SnGeSi2O8 (P2/m) by DFT-r2SCAN (remark: without LO-TO splitting) -> highest phonon wavenumber at q = 0 (without LO–TO splitting) 923 cm^-1
Zn4LaMg2 (I4/mmm) by PET-OMAD-S (machine-learned potential) (remark: without LO-TO splitting) -> highest phonon wavenumber at q = 0 (without LO–TO splitting) 358 cm^-1
CuCaO2 (P4/mmm) by PBEsol+D4 (remark: without LO-TO splitting) -> highest phonon wavenumber at q = 0 (without LO–TO splitting) 612 cm^-1; vs experiment: CuCaO2 (infinite-layer, P4/mmm): highest zone-centre phonon = 573 cm⁻¹ (film, 300 K, infrared reflectivity)
Ag4NaCl5 (I4/mmm), +1.5% uniaxial strain along [001] by DFT-HSE06 (remark: without LO-TO splitting) -> highest phonon wavenumber at q = 0 (without LO–TO splitting) 181 cm^-1
AlCu2Pt2 (I4/mmm), on the lattice of Co2Cu2Al by EAM (force field) (remark: without LO-TO splitting) -> highest phonon wavenumber at q = 0 (without LO–TO splitting) 305 cm^-1
dibarium germanate (I4/mmm), +1% uniaxial strain along [001] by DFT-HSE06 (remark: without LO-TO splitting) -> highest phonon wavenumber at q = 0 (without LO–TO splitting) 537 cm^-1
Ti2TaSiC4 (P3m1), at 4.5 GPa by DFT-HSE06 (remark: without LO-TO splitting) -> highest phonon wavenumber at q = 0 (without LO–TO splitting) 776 cm^-1
ScCdNi4 (F-43m), +1% uniaxial strain along [001] by DFT-PBEsol (remark: without LO-TO splitting) -> highest phonon wavenumber at q = 0 (without LO–TO splitting) 352 cm^-1
AgBa2As (R-3m) by PET-OMat-S+D3(BJ) (machine-learned potential) (remark: without LO-TO splitting) -> highest phonon wavenumber at q = 0 (without LO–TO splitting) 130 cm^-1
ilmenite lithium metaniobate, -2% biaxial strain in the (11-20) plane by DFT-PBEsol (remark: without LO-TO splitting) -> highest phonon wavenumber at q = 0 (without LO–TO splitting) 778 cm^-1; vs experiment: unstrained LiNbO3 (R-3): highest zone-centre phonon = 738 cm⁻¹ (powder, Raman scattering)
AuTa2Zr2 (I4/mmm) by PET-OMAD-S (machine-learned potential) (remark: without LO-TO splitting) -> highest phonon wavenumber at q = 0 (without LO–TO splitting) 196 cm^-1
CaScLi2Ga2 (P-3m1), +1.5% biaxial strain in the (0001) plane by PET-OMat-S (machine-learned potential) (remark: without LO-TO splitting) -> highest phonon wavenumber at q = 0 (without LO–TO splitting) 366 cm^-1
SrRa4O5 (I4/m) by PET-MAD-S 1.6 (machine-learned potential) (remark: without LO-TO splitting) -> highest phonon wavenumber at q = 0 (without LO–TO splitting) 288 cm^-1
CoSc4 (I4/m) by DFT-HSE06 (remark: without LO-TO splitting) -> highest phonon wavenumber at q = 0 (without LO–TO splitting) 233 cm^-1
Rh2Zr3Cd (Fmmm) by PET-MAD-S 1.6 (machine-learned potential) (remark: doubtful: it relaxed to a cell whose proportions differ from the given one's by over 8%; without LO-TO splitting) -> highest phonon wavenumber at q = 0 (without LO–TO splitting) 226 cm^-1
InCoIrSc (F-43m) by optB86b-vdW (remark: without LO-TO splitting) -> highest phonon wavenumber at q = 0 (without LO–TO splitting) 250 cm^-1